First-principles data

According to MACE-MPA-0 (machine-learned potential), HFeSe2 [Pnnm, orthorhombic] ((100)-plane biaxial strain: +1.5%) has an energy relative to the unstrained cell of 2.482 meV/atom and a mean in-plane stress, positive in tension of 1.769 GPa.

At the PET-OMat-S (machine-learned potential) level, W3CP2 [R32, rhombohedral] shows a lowest optical phonon at the zone centre (negative if imaginary) of 120.9 cm⁻¹.

According to EAM (force field), W2Ag [Fmmm, orthorhombic] (+0.75% strain applied along the [100] axis) has an energy relative to the unstrained cell of 0.734 meV/atom and a uniaxial stress, positive in tension of 1.884 GPa.

At the MACE-MPA-0+D3(BJ) (machine-learned potential) level, trigonal tellurium (+2% strain applied along the [1-100] axis) (remark: doubtful: it relaxed to a cell whose proportions differ from the given one's by over 8%) shows an energy relative to the unstrained cell of 0.760 meV/atom and a uniaxial stress, positive in tension of 0.382 GPa.

According to PBE, CdHg5Te6 [C2, monoclinic] ((001)-plane biaxial strain: +3%) has an electron effective mass of 0.38 m_e.

According to Tersoff (force field), SiO2 [Imma] (+0.8% biaxial strain in the (100) plane) (remark: without LO-TO splitting) has a highest zone-center phonon of 1228 cm-1. When unstrained SiO2 (rutile (stishovite), P42/mnm) is measured, the highest zone-centre phonon is 967 cm⁻¹ (Raman scattering).

At the r2SCAN level, a 2D sheet of cadmium(II) bromide (+1.5% equibiaxial in-plane strain) shows an electron affinity of 3.8 eV.

According to r2SCAN, Sr6CN2S [P4/mmm, tetragonal] has a hole mass (harmonic mean over directions) of 0.251 m_e.

At the PBE level, RuCo3GeSi3 [R3, rhombohedral] shows a volume of 12 Å³/atom.

At the PET-OMat-S (machine-learned potential) level, Bi2TiAlO6 [R3, rhombohedral] (remark: without LO-TO splitting) shows a highest zone-center phonon of 641 cm-1.

According to PBEsol, CaAl2ZrO6 [R32, rhombohedral] has an electron effective mass of 1.75 m_e.

According to PBEsol, LuInGa2O6 [R3] has a calculated smallest direct gap of 2.640 eV.